Computed values

compound  symmetry  system  experimental value  method  result
BrCl5Pt3  P21, no. 4  -  -  HSE06  calculated Eg (direct) 2.54 eV
HfO6SbY  P-1, no. 2  -  -  PBEsol  cell volume per atom 12 Å3/atom
VI2  Fd-3m  -  -  r2SCAN  maximum atomic magnetic moment μ_max 2.71 μ_B; μ0M 0.35 T; energy change from FM to the most stable non-FM ordering 0.0 meV per magnetic atom
Bi7F11O5  C2, no. 5  -  -  r²SCAN+rVV10  density ρ 8.69 g/cc; ΔE vs. competing phases -5 meV atom⁻¹; cohesive energy 4.07 eV per atom
B4FeNp  Pbam, no. 55  -  -  r2SCAN  E_f -0.5 eV per atom
AgF4Li2  I4/mmm, no. 139  -  -  r2SCAN  cell volume per atom 12 Å3/atom
AgCl3Co2Se  P-4m2, no. 115  -  -  r2SCAN  E_f -0.7 eV per atom
BeCsO4V  P-3m1, no. 164  temperature: 300  -  self-consistent phonons (a learned potential corrected by PBEsol, on DFT's structure as the potential relaxed it when warm)  lowest static phonon frequency in the supercell at 300 K from SCPH with a PBEsol-corrected machine-learning potential 8 1/cm; static frequency of the softest cell-doubling phonon at 300 K (SCPH, PBEsol-corrected potential) 8 1/cm; static SCPH frequency of the lowest Γ-point optical mode at 300 K with a PBEsol-corrected potential 42 1/cm; static-limit frequency of the lowest optical phonon at Γ, if it is IR-active, at 300 K from SCPH with a PBEsol-corrected interatomic potential 42 1/cm; σ^A (300 K, SCPH, PBEsol-corrected MLIP) 0.23; average atomic volume at 300 K calculated within SCPH on a PBEsol-corrected potential 15.72 Å3/atom
vacancy-ordered double perovskite cesium titanium(IV) bromide  -  -  -  G₀W₀@r²SCAN, before the exciton  calculated Eg (G0W0, no excitonic correction) 3.67 eV
AgAsSiTe  I212121, no. 24  -  -  r²SCAN+rVV10  elastic shear modulus 22 GPa; Young's modulus 59 GPa
Fe3F8  C2/m  -  -  r²SCAN+U+rVV10  cell volume per atom 13 Å3/atom
CuNdP2Zn  P2/m, no. 10  -  -  PBE  cell volume per atom 19 Å3/atom
Ge2Ni4SiSn  Pm, no. 6  -  -  r2SCAN  cell volume per atom 14 Å3/atom
FeLiMgO3  Imm2, no. 44  -  -  r²SCAN+U  cell volume per atom 9 Å3/atom
Au4In4K  I422, no. 97  -  -  r2SCAN  cell volume per atom 26 Å3/atom
M-type lutetium tantalate  -  -  LuTaO4 (M'-type fergusonite, P2/a, P2/c): electronic permittivity 4.18 (ceramic, 300 K, infrared reflectivity fit)  r2SCAN  ε∞ (r2SCAN) 4.39